Task: estimate the HSE06+BSE result for AuIRb2 in Fm-3m (cell parameters taken from Cs2AuI).
Answer: binding energy of the lowest direct exciton 0.898 eV and energy of the lowest bright exciton 2.327 eV

Q: What does CHGNet 0.3.0 (machine-learned potential) give for Ca2CuO3 in Immm (ε_biax = +1% in the (100) plane)?
A: The energy relative to the unstrained cell is 2.041 meV/atom and the mean in-plane stress, positive in tension is 2.496 GPa.

Q: What does optB88-vdW give for IrRuSi2Y in I-4m2 (remark: doubtful: it includes the strain energy of another functional's geometry)?
A: The energy of formation is -1.00 eV/atom.

Q: What does BEEF-vdW give for Ir2RhV in P4/mmm (ε_biax = -1% in the (110) plane) (remark: without LO-TO splitting)?
A: The top optical phonon is 225 cm-1.

Task: estimate the HSE06 hybrid DFT result for CsI2 in C2/m (ε_biax = +1% in the (100) plane).
Answer: theoretical band gap 2.33 eV

Task: estimate the PBEsol0 result for GeSi7 in P-4m2 (ε_biax = +3% in the (001) plane).
Answer: theoretical smallest direct gap 1.436 eV

Task: estimate the GGA-PBEsol result for IrScSn in F-43m.
Answer: density of states within about 0.2 eV of the Fermi level 1.145 states/eV per atom, mean Fermi velocity 3.215 10⁵ m/s, shear modulus (Hill average) 37.97 GPa, Young's modulus (Hill average) 103.7 GPa, elastic constant C11 191.1 GPa and elastic constant C12 96.21 GPa

Task: estimate the mTASK result for NaAgF2 in R-3m (remark: doubtful).
Answer: hole mass (harmonic mean over directions) 1.454 m_e

Q: What does GGA-PBEsol give for Al2CuTi3 in P4/mmm?
A: The elastic constant C33 is 169.6 GPa, the elastic constant C44 is 111.5 GPa, the Drude plasma energy (mean over directions) is 3.674 eV, the Drude plasma energy (in the basal plane) is 3.916 eV, the Drude plasma energy (along c) is 3.134 eV and the resistivity times mean free path, ρλ (mean over directions) is 12.19 10⁻¹⁶ Ω m².

Q: What does r2SCAN meta-GGA give for Cd2Mg2S3Se in Imm2?
A: The energy of formation is -1.15 eV/atom.

Task: estimate the PET-MAD-S 1.6+D3(BJ) (machine-learned potential) result for AgBiCl6Li2 in R3.
Answer: volume 22.5 Å³/atom

Task: estimate the r2SCAN meta-GGA result for AlGa3N2Sb2 in P3m1 (remark: without LO-TO splitting).
Answer: top optical phonon 713 cm-1

In the lab, MgSO4 (Cmcm) shows a bulk modulus of 64.11 GPa (neutron powder diffraction to 6.4 GPa at room temperature).
Q: What does GGA-PBEsol give for MgSO4 in Cmcm (at 7.5 GPa)?
A: The bulk modulus is 107 GPa.

Q: What does r2SCAN meta-GGA give for AgSSeY in R-3m?
A: The volume is 23.3 Å³/atom.

Task: estimate the WC result for Sc2ZrPdPt2 in C2/c.
Answer: density of states within about 0.4 eV of the Fermi level 0.540 states/eV per atom

Task: estimate the HSE06 hybrid DFT result for CdGaSrZn2 in I4mm (remark: doubtful: it includes the strain energy of another functional's geometry).
Answer: energy of formation -0.26 eV/atom

Q: What does r2SCAN meta-GGA give for wurtzite SiGe in P63mc?
A: The lowest optical phonon at the zone centre (negative if imaginary) is 77.42 cm⁻¹.

Q: What does HISS give for Ge2O in P-3m1?
A: The lowest optical phonon at the zone centre (negative if imaginary) is -286.2 cm⁻¹.

Q: What does GGA-PBEsol give for alpha-Ga2O3 (ε_biax = -1.2% in the (10-10) plane)?
A: The energy relative to the unstrained cell is 3.257 meV/atom and the mean in-plane stress, positive in tension is -4.519 GPa.

Q: What does PBEsol+D3(BJ) give for As4Br3ClSe4 in Cm (cell parameters taken from Sb4Se4Br3Cl)?
A: The theoretical smallest direct gap is 0.775 eV.

Task: estimate the GGA-PBEsol result for LiK2BiBr6 in R3.
Answer: density 4.006 g/cm³, mean distance to the nearest neighbour 2.846 Å, lattice constant a 7.694 Å, lattice constant c 18.77 Å and mean distance from the Br site to its 2 nearest neighbours 2.794 Å

Task: estimate the MACE-MPA-0+D3(BJ) (machine-learned potential) result for AgCl4Cu3 in I-42m (ε_biax = -0.8% in the (001) plane).
Answer: lowest optical phonon at the zone centre (negative if imaginary) 18.70 cm⁻¹

Task: estimate the HSE06 hybrid DFT result for Ba2BiI in R-3m.
Answer: mean electron mass 0.39 m_e

Task: estimate the rMS-RPBEl result for NiTi2 in I4/mmm ((001)-plane biaxial strain: +2.4%, cell clamped out of plane).
Answer: density of states within about 0.2 eV of the Fermi level 0.778 states/eV per atom, mean Fermi velocity 3.475 10⁵ m/s, energy relative to the unstrained cell 14.04 meV/atom and mean in-plane stress, positive in tension 6.998 GPa